Simulation summary

Compound & Space group & System & Method & Remark & Mean atomic volume [A^3/atom] & measured \\
\hline
Pt2CuAl & P4/mmm & - & vdW-DF-cx & - & 13.9 & - \\
Rh2O3(II)-type In2O3 & - & +0.75% strain applied along the [010] axis & r2SCAN meta-GGA & - & 12.4 & unstrained In2O3 (R-3c): volume 12.61 Å³/atom (diffraction) \\
FeSi2 & Fm-3m & - & MACE-MPA-0 (machine-learned potential) & - & 13.1 & FeSi2 (P4/mmm): volume 12.88 Å³/atom (diffraction) \\
NbRh2Zn & No. 225 & - & HSEsol+SOC & - & 14.2 & - \\
MnCo2Al3 & No. 123 & - & SOGGA & - & 11.6 & - \\
Ga4AlN5 & No. 119 & at a pressure of 8 GPa & DFT (PBEsol) & - & 10.8 & - \\
Pb3SeO4I2 & No. 38 & - & SevenNet-0 (machine-learned potential) & - & 23.2 & - \\
Cr2Ga & No. 139 & - & r2SCAN meta-GGA & - & 12.3 & - \\
MgZn4O5 & No. 87 & - & DFT (PBEsol) & - & 9.6 & - \\
CSi3Ge4 & P3m1 & - & DFT (PBEsol) & - & 18.9 & - \\
CdHg2ZnS4 & I-42m & - & PBEsol0+SOC & - & 23.2 & - \\
AsNO & No. 24 & - & HSE06 hybrid DFT & - & 15.2 & - \\
Ca2PdNiZn & No. 44 & (001)-plane biaxial strain: -1.5% & HSE06 hybrid DFT & - & 20.3 & - \\
In2GaAlP4 & No. 8 & (100)-plane biaxial strain: -2.4% & DFT-LDA & - & 21.5 & - \\
Fe7Pd & No. 229 & - & HSE06 hybrid DFT & - & 12.7 & - \\
Cu2B2STe3 & C2 & - & optPBE-vdW & - & 20.3 & - \\
BaMgRh2N2 & No. 123 & - & PET-OMAD-S (machine-learned potential) & - & 17.5 & - \\
WAs2 & C2/m & +1% biaxial strain in the (001) plane & MS-B86bl & - & 17.0 & - \\
CaAl2O4 & No. 182 & - & DFT (PBEsol) & - & 13.3 & CaAl2O4 (P21/c): volume 12.73 Å³/atom (diffraction) \\
PbSnS2 & No. 166 & (0001)-plane biaxial strain: +0.5% & MS1 & - & 25.9 & - \\
Sn3SeS5 & No. 146 & - & PET-OMAD-S+D3(BJ) (machine-learned potential) & - & 21.5 & - \\
BaPd2Zn2 & No. 69 & - & DFT (PBEsol) & - & 20.5 & - \\
Mg3Zn2S3Se2 & No. 160 & -0.75% strain applied along the [1-100] axis & r2SCAN meta-GGA & - & 22.7 & - \\
Mg5ZnO6 & No. 123 & (001)-plane biaxial strain: +3% & DFT (PBEsol) & - & 9.8 & - \\
ZnHfO3 & No. 148 & - & SCAN+rVV10 & doubtful: the cell isn't fully relaxed & 11.3 & - \\
LiRh2Ge & No. 71 & - & DFT-LDA & - & 12.2 & - \\
2H-MoTe2 & P63/mmc & -1% uniaxial strain along [1-100] & rVV10 & - & 26.4 & unstrained MoTe2 (P63/mmc): volume 24.96 Å³/atom (diffraction) \\
YTi2Mn3 & P4/mmm & - & PET-OMat-S (machine-learned potential) & - & 15.9 & - \\
Sc2SeP & P63/mmc & - & MACE-MPA-0 (machine-learned potential) & - & 19.7 & - \\
Ti3Ge & Cmcm & - & PET-OMat-S (machine-learned potential) & - & 16.1 & - \\
NaCaBi & No. 216 & - & SCAN & - & 34.8 & - \\
La4As3Sb & Cmmm & - & r2SCAN meta-GGA & - & 31.1 & - \\